Simulation summary

LiRh$_{3}$Sn$_{5}$ [Pbcm, No. 57] | r²SCAN | average volume per atom: 19.0 Å³ per atom
Li$_{2}$BaGeSe$_{2}$S$_{2}$ [C2, No. 5] | r²SCAN | average volume per atom: 24.3 Å³ per atom
Cs$_{2}$PbMnCl$_{6}$ [Fm$\bar{3}$m, No. 225] | r2SCAN+U+rVV10 | average volume per atom: 30.5 Å³ per atom
β-Pb3(PO4)2 [R-3m] | r2SCAN+rVV10 | average volume per atom: 13.3 Å³ per atom; vs experimental value: Pb3(PO4)2 (C2/c): volume 15.05 Å³/atom (diffraction)